famatinite-type In<sub>0.75</sub>Ga<sub>0.25</sub>As by BEEF-vdW → elastic constant C44 35.20 GPa, Poisson's ratio (Hill average) 0.264, Vickers hardness (empirical estimate) 4.061 GPa, longitudinal speed of sound in a polycrystal 4.023 km/s, transverse speed of sound in a polycrystal 2.278 km/s, elastic Debye temperature 246.7 K
Al<sub>3</sub>Co<sub>2</sub>Fe<sub>2</sub>Si [P4mm] by PBEsol+DMFT → largest lasting moment of a d shell in the paramagnet 0.469 μB, largest instantaneous moment of a d shell 1.669 μB, mass enhancement of the quasiparticles 1.473
Zr<sub>3</sub>Se<sub>2</sub> [I4/mmm], under an applied pressure of 3 GPa by r2SCAN+D3(BJ)-ATM → volume 21 Å³ per atom
NbRhCo4 [F-43m], spins up-up-down-down by AM05 → density of states within about 0.2 eV of the Fermi level 2.321 states/eV per atom, largest spin moment on one atom 0.012 μB, energy relative to the parallel start 63.52 meV per Co atom
C<sub>10</sub>H<sub>8</sub>FNO<sub>2</sub>S [P-1] by rVV10 → volume 10 Å³ per atom [expt.: volume 10.51 Å³/atom (113 K, diffraction)]
In2GaSb3 [C2/m], Immm order by r2SCAN (remark: doubtful: the k-mesh, or the interpolation on it, may be too coarse) → lattice constant a 7.234 Å, lattice constant b 12.69 Å, lattice constant c 4.219 Å
Al<sub>2</sub>Nb<sub>3</sub> [P4/mbm], under an applied pressure of 5 GPa by vdW-DF-C09 → computed band gap 0.0 eV
C<sub>18</sub>H<sub>4</sub>I<sub>4</sub>N<sub>4</sub>S<sub>4</sub> [P-1], under an applied pressure of 2 GPa by MS1 (remark: doubtful) → mean electron mass 1.20 electron masses
C<sub>4</sub>H<sub>6</sub>Se<sub>2</sub> [P2<sub>1</sub>/c] by PET-OMAD-S+D3(BJ) (machine-learned potential) (remark: doubtful: it relaxed to a cell whose proportions differ from the given one's by over 8%) → volume 11 Å³ per atom
ordered Sn<sub>0.25</sub>Si<sub>0.75</sub>O<sub>2</sub> [C2], (001)-plane biaxial strain: +1.5% by PBEsol → lattice constant a 7.327 Å, lattice constant c 7.235 Å, density 2.845 g/cm³, mean distance to the nearest neighbour 1.651 Å, shortest distance from O to its first shell of neighbours 1.618 Å, longest distance from O to its first shell of neighbours 1.635 Å
Fe<sub>5</sub>SbAs<sub>3</sub> [Imm2], [001]–[100] shear strain: +6.75% by r2SCAN → density of states within about 0.2 eV of the Fermi level 0.623 states/eV per atom, spin polarisation near the Fermi level -40.77 %, largest spin moment on one atom 2.880 μB, energy relative to the unstrained cell 8.796 meV/atom, shear stress 2.703 GPa
Sb<sub>2</sub>Ga<sub>2</sub>SSe<sub>5</sub> [Cm] by r2SCAN+D3(BJ) (remark: doubtful) → mean electron mass 0.39 electron masses
Zr3TiO8 [P-43m], -2.4% biaxial strain in the (001) plane by MACE-MPA-0 (machine-learned potential) → volume 11 Å³ per atom
ordered TiSi<sub>0.75</sub>Ge<sub>0.25</sub> [P2/m] by r2SCAN → energy of formation -0.5 eV per atom
Al<sub>2</sub>CoFe<sub>4</sub> [R-3m] by EAM (force field) → elastic constant C44 55.03 GPa, Poisson's ratio (Hill average) 0.293, longitudinal speed of sound in a polycrystal 5.922 km/s, transverse speed of sound in a polycrystal 3.203 km/s, elastic Debye temperature 458.9 K
Zr<sub>4</sub>Sr<sub>3</sub>BaO<sub>12</sub> [P-42m] by SevenNet-l3i5 (machine-learned potential) → lowest optical phonon at the zone centre (negative if imaginary) -83.26 cm⁻¹
PbSrO<sub>3</sub> [R-3c] by MS-B86bl → volume 15 Å³ per atom [expt.: PbSrO3 (Pnma): volume 14.54 Å³/atom (diffraction)]
Ba3CaSe4 [P4/mmm] by HSE06 → computed smallest direct gap 2.776 eV, shear modulus (Hill average) 24.03 GPa, Young's modulus (Hill average) 60.10 GPa, elastic constant C11 69.70 GPa, elastic constant C12 34.42 GPa, elastic constant C13 15.72 GPa
Nb3Cr2Mo4 [P-3m1] by PBEsol → bulk modulus 239 GPa
KYHfTiO6 [F-43m], on the lattice of KLaHfTiO6 by GW (G₀W₀@PBE) → computed band gap 3.7 eV
In4BiAs2Sb [C2] by TM (remark: doubtful: it includes the strain energy of another functional's geometry) → energy of formation 0.0 eV per atom
LiCrTe2 [P-3m1], spins parallel by mTASK → net moment 0.8 μB per atom
MgBaSbH [P4/nmm] by PBEsol → hole mass (harmonic mean over directions) 0.353 m_e, shear modulus (Hill average) 24.15 GPa, Young's modulus (Hill average) 58.77 GPa, elastic constant C11 86.01 GPa, elastic constant C12 16.47 GPa
Ni<sub>9</sub>FeZr<sub>2</sub> [P4/mmm] by MACE-MPA-0 (machine-learned potential) → volume 13 Å³ per atom